crystal, space group, case, theory, remark, computed Eg [eV], experiment
LaRuRhAs2, I-4m2, -, WC, -, 0.00, -
cupric oxide, I41/a, lattice parameters set to AgO values, HSE06, -, 0.66, -
CsK2BiF6, R3, at a pressure of 3 GPa, evGW@r2SCAN, -, 8.68, -
RbCdSbBr3Cl3, P1, -0.8% uniaxial deformation along [100], r2SCAN0+SOC, -, 4.53, -
FeOsC8O8, C2/m, -, HSE06, -, 3.31, -
ordered Sn0.25Ge0.5Si0.25O2, C2/m, -, HSE06, -, 4.03, -
ordered TaSi0.75Ge0.25S, I-42m, -, LDA, -, 0.00, -
CuAlSeTe, I212121, -, PBEsol+D3(BJ), -, 0.78, -
RbAlIn2I6, R3, -, HISS+SOC, -, 2.77, -
Ag3AuSe2, R-3c, on the lattice of Na3AuSe2, r2SCAN, -, 1.29, "unstrained Ag3AuSe2 (I4132): band gap 0.9 eV (powder, diffuse reflectance)"
Cs2NiBr5, I4mm, -, PBE0, "doubtful: the step to a band edge, which was taken from another method's bands, may not hold here", 1.83, -
HfW3C2As2, P3m1, lattice parameters set to HfTa3C2As2 values, vdW-DF3-opt1, -, 0.00, -
BaFBr, Pnma, -, AM05, -, 4.95, BaFBr (P4/nmm): optical gap 7.6 eV (excitation spectrum threshold)
Mg2SnSe4, I-42m, -, DD-r2SCANH, -, 3.30, -
chalcopyrite CuBSe2, -, -1.5% uniaxial deformation along [110], HSE06, -, 2.48, -
CaO, P63/mmc, -, EV93, -, 3.63, CaO (Fm-3m): band gap 7.0 eV
GaAl2Sb3, I-4m2, -, evGW@r2SCAN, "doubtful: the pseudopotential, basis or grid may have caused an error", 1.55, -
K2Na3H5, C2/m, -, DD-RSH-CAM, -, 5.93, -
InBAl2Sb4, I-4, -, HISS, -, 1.36, -
Hg2CdSeTe2, Imm2, at a pressure of 3 GPa, HSE06, -, 0.42, -
N2S3O, Cc, at a pressure of 2 GPa, DD-r2SCANH, -, 3.79, -
ordered CsCl0.2I0.8, Immm, -, HSE06, -, 4.87, -
AlB2P2As, I-4m2, ε_biax = +2% in the (001) plane, evGW0@r2SCAN, -, 1.57, -
La2S3, Fddd, -, r2SCAN, -, 2.60, La2S3 (phase not stated): band gap 2.8 eV